[PET-OMat-S (machine-learned potential)] InGa2Sb2As in Imm2, no. 44: elastic Debye temperature θ_D = 237.1 K
[rev-vdW-DF2] Mg2CdZnO4 in P4mm: crystal density = 5.082 g cm⁻³, average distance from each atom to its closest neighbor = 2.049 Å, a-axis length = 3.921 Å, lattice parameter c = 6.171 Å, mean distance between the zinc site and the 4 closest atoms = 1.983 Å
[DFT (PBE)] Ti2MoCN2 in Imm2: calculated electronic band gap = 0.00 eV
[RPBE] PtPdBr8 (platinum palladium bromide) in Imm2, no. 44: calculated electronic band gap = 0.00 eV
[DFT (LDA)] TlInS2-II in R-3m, no. 166: volume per atom = 22.9 Å³ per atom; vs observed: volume = 23.39 Å³/atom (diffraction)
[DFT (PBEsol)] cubic BaMoO3, at 4 GPa: electronic DOS in a window of about ±0.2 eV centered on the Fermi energy = 0.355 states/eV per atom
[SCAN] hcp Tc in P63/mmc: electronic DOS in a window of about ±0.2 eV centered on the Fermi energy = 0.955 states/eV per atom, average electron speed at the Fermi level = 5.442 10⁵ m/s
[DFT (PBE)] NaFeO2 (sodium iron oxide) in C2/m, no. 12, +0.8% biaxial strain in the (100) plane: net magnetic moment μ = 0.00 Bohr magnetons per atom; vs observed: unstrained NaFeO2 (R-3m): saturation moment per atom = 1.25 μB (in a saturating field, pulsed-field magnetization to 25 T)
[RPBE] FeB (iron boride) in Pnma, no. 62, +2.4% uniaxial strain along [010]: net magnetic moment μ = 0.55 Bohr magnetons per atom; vs observed: unstrained FeB (Pnma): saturation moment per atom = 0.56 μB (extrapolated to 0 K)
[r2SCAN+rVV10] Pb2ScNbO6 (lead scandium niobium oxide) in Pmm2, no. 25: volume per atom = 13.7 Å³ per atom
[HSE03] Pb2NbTiO6 (lead niobium titanium oxide) in P4/mmm, no. 123, +3% uniaxial strain along [110] (remark: doubtful: a missing or small moment may come from starting with too little spin, or none): net magnetic moment μ = 0.00 Bohr magnetons per atom
[PBE+U] CrP2O7 in P21, no. 4: a-axis length = 4.802 Å, lattice constant b = 8.077 Å, lattice parameter c = 6.936 Å, lattice parameter β (conventional cell) = 105.6 deg
[HSEsol] CoVS2Br2, nanosheet: calculated electronic band gap = 0.00 eV
[DFT (PBE)] YScO3 (yttrium scandium oxide) in P63/mmc, no. 194, +0.8% uniaxial strain along [1-100]: a-axis length = 3.601 Å, lattice parameter c = 12.36 Å, crystal density = 4.376 g cm⁻³, average distance from each atom to its closest neighbor = 2.119 Å, shortest bond length from O to its first coordination sphere = 2.071 Å, longest center-to-vertex distance in the O coordination polyhedron = 2.316 Å; vs observed: unstrained YScO3 (perovskite, Pnma): density = 4.931 g/cm³ (from unit-cell volume)
[hybrid DFT (HSE06)] GeSSe, nanosheet, +2% biaxial strain in its plane (remark: doubtful): ionization potential (IP) = 6.79 eV
[rev-vdW-DF2] MgPbO2 (magnesium lead oxide) in P4mm, no. 99: hole effective mass (harmonic mean over directions) = 1.355 m_e